Simulation summary

According to GGA-PBEsol, Ag2NiGeSe4 [I-4] (spins ferromagnetic) has a lattice parameter a of 5.761 angstrom, a cell length c of 11.07 angstrom, a theoretical density of 5.990 g/cm3 and a mean nearest-neighbour (NN) spacing of 2.375 angstrom. At the GGA-PBEsol level, Lu₂SbO₂ [I4/mmm] shows a min. optical phonon freq. at Γ (imag. as negative) of 63.06 cm-1. At the GGA-PBEsol level, GaAl3P4 [Pmm2] (-1.5% biaxial strain in the (100) plane) shows a ΔE vs. the undeformed cell of 5.281 meV atom⁻¹ and an average in-plane stress (tensile positive) of -2.718 GPa. At the GGA-PBEsol level, Mn₄Pt₂CuAg [C222] (ε_biax = +2% in the (001) plane) shows a calculated bandgap of 0.00 eV. At the optPBE-vdW level, C₄H₆N₂O₂Ge [Pmmn] shows a calculated bandgap of 5.18 eV. According to PET-OMat-S (machine-learned potential), Gd3YCd12 [P-6m2] (remark: without LO-TO splitting) has a highest-frequency Γ mode without LO–TO splitting of 146 cm-1. According to HSE06 hybrid DFT, ordered Pb₃Sn₂Se₂Te₀.₅S₂.₅ [Pm] has a calculated bandgap of 0.65 eV. At the GGA-PBEsol level, ZnAl₄As₄S [R3m] (remark: doubtful) shows an average electron effective mass of 0.16 m₀. At the vdW-DF3-opt2 level, C₂CdN₂Se₂ [P2₁/c] shows an E_form of 0.27 eV per atom. According to HSE06+D3, C₄H₉PO₄S [Pc] has a calculated bandgap of 5.36 eV. At the HSE06 hybrid DFT level, Nb₄Mn [I4/m] shows a B0 of 194 GPa. According to r2SCAN+rVV10, C₁₀H₁₄O₄Pt [P1̄] has an average electron effective mass of 2.49 m₀. At the vdW-DF2 level, IrPb₂ [Fm3̄m] shows a density of states within about 0.2 eV of the Fermi energy of 0.574 states/eV per atom, a ⟨vF⟩ of 6.083 10⁵ m/s, a polycrystalline shear modulus in the Voigt-Reuss-Hill approximation of 15.28 GPa, an E_Hill of 42.46 GPa, an elastic stiffness c11 of 102.2 GPa and an elastic stiffness c12 of 44.95 GPa. At the PBEsol+SOC level, PtAuNiGa [P4/nmm] shows a density of states within about 0.2 eV of the Fermi energy of 0.474 states/eV per atom. According to SevenNet-0 (machine-learned potential), Mn₂Co₃Zn [P3̄m1] has an E_form of -0.07 eV per atom. According to GGA-PBEsol, NiCo3Ge3Si [R3] (-0.8% biaxial strain in the (10-10) plane) has a density of states within about 0.2 eV of the Fermi energy of 0.425 states/eV per atom, a ΔE vs. the undeformed cell of 1.598 meV atom⁻¹ and an average in-plane stress (tensile positive) of -2.790 GPa. According to PET-OMat-S+D3(BJ) (machine-learned potential), Al₃GaBP₅ [Cm] (-1% axial strain in the [001] direction) has a ΔE vs. the undeformed cell of 0.595 meV atom⁻¹ and a uniaxial stress (+ tensile, − compressive) of -1.063 GPa. According to rVV10, C₁₀H₈As₃O₆Ta [C2] (remark: doubtful) has a hole effective mass mh* harmonically averaged over directions of 5.933 m₀. According to HSE06+D3(BJ), TiPt₃S₃Te₄Se [Cm] has a calculated bandgap of 0.00 eV. At the GGA-PBEsol level, Ti₃HfCN₃ [P4/mmm] (remark: without LO-TO splitting) shows a highest-frequency Γ mode without LO–TO splitting of 721 cm-1. At the HSE06+D3(BJ) level, TiWS2Se2 [P-3m1] (on the lattice of NbWS2Se2) shows a density of states within about 0.4 eV of the Fermi energy of 0.144 states/eV per atom. At the HSE06 hybrid DFT level, ramsdellite TiO2 [Pnma] (+2.4% uniaxial strain along [001]) shows a volume per atom of 11.5 Å^3/atom. In the lab, unstrained TiO2 (Pnma) shows a volume of 11.43 Å³/atom (diffraction). According to r2SCAN meta-GGA, LiMnAs [P4/nmm] (remark: not the ground state; doubtful: it relaxed to a cell whose proportions differ from the given one's by over 8%) has a volume per atom of 19.2 Å^3/atom. According to PET-MAD-S 1.6 (machine-learned potential), ordered In₀.₅Ga₀.₅Se₀.₂₅Te₀.₇₅ [Fmm2] has a min. optical phonon freq. at Γ (imag. as negative) of -33.51 cm-1.